Simulation summary

Pb3Cd3S5Se (space group P1); r2SCAN; lattice constant a: 4.057 Å; lattice constant b: 7.034 Å; lattice constant c: 10.78 Å
RhIrB2O6 (space group R-3, #148), Pb atom occupying an Ir lattice site, 1 in 4; r2SCAN; lattice constant a: 4.711 Å; lattice constant c: 14.85 Å; mean distance from the doped site to its 6 nearest neighbours: 2.295 Å; change in volume per atom: 4.302 %
Ta6NbVC4 (space group P3m1, #156), Cr atom occupying a vanadium lattice site, 1 in 4; PBEsol; lattice constant a: 3.077 Å; lattice constant c: 19.41 Å; mean distance from the doped site to its 3 nearest neighbours: 2.029 Å; change in volume per atom: -0.217 %
Fe3Co4Al (space group P4/mmm, #123), Sn atom occupying an Al lattice site, 1 in 4; r2SCAN; lattice constant a: 4.039 Å; lattice constant c: 5.728 Å; mean distance from the doped site to its 8 nearest neighbours: 2.549 Å; change in volume per atom: 2.135 %
NbCu2Ga (space group P4/mmm, #123); r2SCAN; lattice constant a: 2.823 Å; lattice constant c: 6.985 Å; density: 8.644 g/cm³; mean distance to the nearest neighbour: 2.599 Å; mean distance from Ga to its 12 nearest neighbours: 2.636 Å
MgZn6Ga2 (space group Immm, #71); r2SCAN; lattice constant a: 3.052 Å; lattice constant b: 7.442 Å; lattice constant c: 12.82 Å
Ba2NiSbO6 (space group Fm-3m), Sn substituting for Sb, 1 in 4; r2SCAN; lattice constant a: 8.017 Å; mean distance from the doped site to its 6 nearest neighbours: 2.075 Å; change in volume per atom: -0.160 %
A15 Nb3Au; r2SCAN; lattice constant a: 5.217 Å [experimental value: a = 5.21 Å (A15)]
zircon (ZrSiO4), vanadium atom occupying a Zr lattice site, 1 in 8; HSE06; lattice constant a: 6.582 Å; lattice constant c: 5.934 Å; mean distance from the doped site to its 8 nearest neighbours: 2.104 Å; change in volume per atom: -1.591 %
TiRu2IrCo4 (space group C2/m, #12); PBEsol; lattice constant a: 8.836 Å; lattice constant b: 5.139 Å; lattice constant c: 5.110 Å
BaMgAl2Si (space group Imm2, #44); r2SCAN; lattice constant a: 4.594 Å; lattice constant b: 4.632 Å; lattice constant c: 11.13 Å; density: 3.416 g/cm³; mean distance to the nearest neighbour: 2.818 Å; shortest distance between two atoms: 2.559 Å
PdCoO2 delafossite, Rh atom occupying a Pd lattice site, 14.3% Rh; r2SCAN; lattice constant a: 2.820 Å; lattice constant c: 17.75 Å; mean distance from the doped site to its 2 nearest neighbours: 1.996 Å; change in volume per atom: -0.424 %
SnHfGe2O7 (space group C2); HSE06; lattice constant a: 7.201 Å; lattice constant b: 8.765 Å; lattice constant c: 4.859 Å; β of the conventional cell: 100.8 °
Cu7Al6 (space group R-3m), Co substituting for Cu (12-fold site), 1 in 28; r2SCAN; lattice constant a: 4.860 Å; lattice constant c: 25.19 Å; mean distance from the doped site to its 12 nearest neighbours: 2.557 Å; change in volume per atom: -0.385 %
MnNi6Zn (space group P4/mmm, #123), In atom occupying a Zn lattice site, 1 in 4; PBEsol; lattice constant a: 5.003 Å; lattice constant c: 3.516 Å; mean distance from the doped site to its 12 nearest neighbours: 2.562 Å; change in volume per atom: 1.919 %
CsKPt2O4 (space group Pm, #6); r2SCAN; lattice constant a: 5.035 Å; lattice constant b: 6.074 Å; lattice constant c: 6.462 Å
InAl3B2As6 (space group P1, #1), Ge atom occupying a B lattice site (site 1 of 2), 1 in 4; r2SCAN; lattice constant a: 3.951 Å; lattice constant b: 6.833 Å; lattice constant c: 10.39 Å; mean distance from the doped site to its 4 nearest neighbours: 2.585 Å; change in volume per atom: 4.239 %
PdCrO4 (space group Cmmm, #65); r2SCAN; lattice constant a: 6.327 Å; lattice constant b: 6.327 Å; lattice constant c: 3.015 Å; density: 6.120 g/cm³; mean distance to the nearest neighbour: 1.912 Å; shortest distance between two atoms: 1.888 Å
Cd3Zn5S5Se3 (space group Pm, #6), Hg atom occupying a Zn lattice site (site 3 of 5), 1 in 10; r2SCAN; lattice constant a: 6.979 Å; lattice constant b: 4.020 Å; lattice constant c: 13.44 Å; mean distance from the doped site to its 4 nearest neighbours: 2.565 Å; change in volume per atom: 1.666 %
GaAl5N3P3 (space group P3m1), In substituting for Ga, 1 in 4; r2SCAN; lattice constant a: 3.488 Å; lattice constant c: 17.23 Å; mean distance from the doped site to its 4 nearest neighbours: 2.409 Å; change in volume per atom: 1.102 %
antifluorite Li2S, Cd atom occupying a Li lattice site, 1 in 32; r2SCAN; lattice constant a: 5.739 Å; mean distance from the doped site to its 4 nearest neighbours: 2.719 Å; change in volume per atom: 2.949 %
In2AlAs3 (space group P1, #1), Ge atom occupying an In lattice site (site 1 of 4), 1 in 12; r2SCAN; lattice constant a: 4.199 Å; lattice constant b: 8.431 Å; lattice constant c: 9.426 Å; mean distance from the doped site to its 4 nearest neighbours: 2.530 Å; change in volume per atom: -0.410 %
Rb2Si2Se5 (space group C2/c, #15), Te atom occupying a Se lattice site (site 2 of 6), 1 in 20; PBEsol; lattice constant a: 16.02 Å; lattice constant b: 16.09 Å; lattice constant c: 9.299 Å; mean distance from the doped site to its 2 nearest neighbours: 2.512 Å; change in volume per atom: 0.222 %
orthorhombic perovskite ScVO3; r2SCAN; lattice constant a: 5.459 Å; lattice constant b: 7.400 Å; lattice constant c: 5.041 Å [experimental value: a = 5.401, b = 7.501, c = 5.071 Å (295 K, on the paper's own axes)]
Pd2Ni (space group C2/m, #12), Ag atom occupying a Pd lattice site (12-fold site), 1 in 24; PBEsol; lattice constant a: 10.18 Å; lattice constant b: 2.717 Å; lattice constant c: 6.076 Å; mean distance from the doped site to its 12 nearest neighbours: 2.719 Å; change in volume per atom: 0.370 %
U3As4 (space group I-43d, #220), Y atom occupying a U lattice site, 1 in 12; PBEsol; lattice constant a: 8.373 Å; mean distance from the doped site to its 8 nearest neighbours: 2.927 Å; change in volume per atom: 0.277 %
Fe5Si3 (space group Im-3m, #229), Mn atom occupying a Fe lattice site (next to 8 Fe), 10% Mn; PBEsol; lattice constant a: 5.484 Å; mean distance from the doped site to its 8 nearest neighbours: 2.375 Å; change in volume per atom: 0.099 %
In3Ga5P7As (space group Cm, #8); r2SCAN; lattice constant a: 27.12 Å; lattice constant b: 3.974 Å; lattice constant c: 6.915 Å
rock-salt PbTe (space group Fm-3m, #225), W atom occupying a Pb lattice site, 1 in 16; r2SCAN; lattice constant a: 6.495 Å; mean distance from the doped site to its 6 nearest neighbours: 2.912 Å; change in volume per atom: -1.873 %
In4NP3 (space group Pmm2, #25), O atom occupying a N lattice site, 1 in 4; r2SCAN; lattice constant a: 4.049 Å; lattice constant b: 8.099 Å; lattice constant c: 5.605 Å; mean distance from the doped site to its 4 nearest neighbours: 2.328 Å; change in volume per atom: 0.675 %
PtBr2I2 (space group C2/m, #12); r2SCAN+D3(BJ); lattice constant a: 8.308 Å; lattice constant b: 9.107 Å; lattice constant c: 3.973 Å
Ca4Cu3Zn (space group Pmm2, #25); r2SCAN; lattice constant a: 4.236 Å; lattice constant b: 4.245 Å; lattice constant c: 10.80 Å